First-principles data

## γ-Mg₂GeO₄
HSE06 results
a-axis lattice constant: 8.242 Å
density: 4.395 g cm⁻³
mean nearest-neighbour distance: 1.859 Å
shortest O–X distance (X in the first shell): 1.777 Å
longest O–X distance (X = first-shell neighbor): 1.777 Å
experiment: a = 8.246 Å (diffraction), density = 4.38 g/cm³ (spinel)

## In₂ScYN₄ (space group R3m), +2% (0001) biaxial strain
r2SCAN results
a-axis lattice constant: 3.396 Å
cell parameter along the c axis: 63.60 Å
density: 6.580 g cm⁻³
mean nearest-neighbour distance: 2.347 Å
shortest Sc–X distance (X in the first shell): 2.296 Å
longest Sc–X distance (X = first-shell neighbor): 2.352 Å

## ZrHf₂N (space group Cmmm)
r2SCAN results
a-axis lattice constant: 4.860 Å
cell length b: 9.081 Å
cell parameter along the c axis: 3.200 Å
density: 10.87 g cm⁻³
mean nearest-neighbour distance: 2.236 Å

## Be₂Cd₃Se₄Te (space group R3m)
HSE06 results
a-axis lattice constant: 4.099 Å
cell parameter along the c axis: 51.91 Å
density: 5.268 g cm⁻³
mean nearest-neighbour distance: 2.470 Å
shortest Be–X distance (X in the first shell): 2.205 Å
longest Be–X distance (X = first-shell neighbor): 2.450 Å

## Al₂Ga₂B₃As₇ (space group R3m), +3% (0001) biaxial strain
HSE06 results
a-axis lattice constant: 3.845 Å
cell parameter along the c axis: 64.46 Å
density: 4.528 g cm⁻³
mean nearest-neighbour distance: 2.248 Å
shortest As–X distance (X in the first shell): 2.060 Å
longest As–X distance (X = first-shell neighbor): 2.464 Å

## Ru₃Ti₂Zr₂N₇ (space group R3m), -1% (0001) biaxial strain
r2SCAN results
a-axis lattice constant: 3.155 Å
cell parameter along the c axis: 50.00 Å
density: 7.852 g cm⁻³
mean nearest-neighbour distance: 2.109 Å
shortest Ti–X distance (X in the first shell): 2.015 Å
longest Ti–X distance (X = first-shell neighbor): 2.288 Å

## Na2CdSiSe4 (space group I-42m)
HSE06 results
a-axis lattice constant: 5.791 Å
cell parameter along the c axis: 13.42 Å
density: 3.706 g cm⁻³
mean nearest-neighbour distance: 2.470 Å

## Sn₂SrSe₃ (space group Immm), uniaxial strain ε = -2.4% along [010]
HSE06 results
a-axis lattice constant: 4.340 Å
cell length b: 5.955 Å
cell parameter along the c axis: 13.05 Å
density: 5.533 g cm⁻³
mean nearest-neighbour distance: 2.978 Å
shortest Se–X distance (X in the first shell): 2.977 Å